Computed values

r2SCAN+D3(BJ) predicts that C6Br4O6Ru2 (space group No. 12) (at 1 GPa) has a minimum optical phonon frequency ω_min at the Γ point (imaginary modes negative) of 37.93 cm^-1.
hybrid DFT (HSE06) gives Ti2Zr2N3 (space group No. 12) a calculated band gap of 0.00 eV.
DFT-PBEsol predicts that SrSnSO6 (space group No. 149) has a C33 of 128.1 GPa, a C44 of 42.46 GPa, a Poisson's ratio (Voigt–Reuss–Hill average) of 0.301, an aggregate compressional wave velocity VP of 6.107 km/s, an aggregate shear-wave velocity VS of 3.261 km/s and an elastic-constant Debye temperature TD of 463.9 K.
DFT-PBEsol predicts that BaCaGa4O8 (space group No. 44) (at 20 GPa) has a cell volume per atom of 11.8 Å³ per atom. Experiment gives BaCaGa4O8 (Imm2) at ambient pressure a volume of 14.01 Å³/atom (293 K, diffraction).
MS2 gives Zr2PdN (space group No. 194) a cell volume per atom of 15.6 Å³ per atom.
PBEsol+SOC predicts that IrAuIn2 (space group No. 225) has a density of states within about 0.2 eV of the Fermi energy of 0.449 states/eV per atom and an average vF of 7.571 10⁵ m/s.
vdW-DF3-opt2 gives Nb4Au (space group I4/m) a cell volume per atom of 17.7 Å³ per atom.
PET-OMAD-S (machine-learned potential) predicts that LiZrIrSn (space group No. 216) has a GH of 61.50 GPa, a VRH-averaged elastic modulus E of 160.7 GPa, a C11 of 185.1 GPa, a C12 of 115.5 GPa, a C44 of 89.96 GPa and a Poisson's ratio (Voigt–Reuss–Hill average) of 0.307.
HSE12 predicts that V6CN2 (space group No. 149) has a bulk modulus of 310 GPa.
r2SCAN+D3(BJ)-ATM predicts that Na4AgCl5 (space group No. 166) has a static k value of 6.1.
PET-MAD-S 1.6 (machine-learned potential) gives HfZr4 (space group No. 71) ((010) plane strained biaxially by +2%, remaining dimensions unchanged) (remark: without LO-TO splitting) a maximum zone-center phonon frequency (no LO-TO splitting) of 167 cm^-1.
DFT-PBEsol gives Mo3WN4 (space group No. 187) (ε_[11-20] = +0.8%, uniaxial) a calculated band gap of 0.00 eV.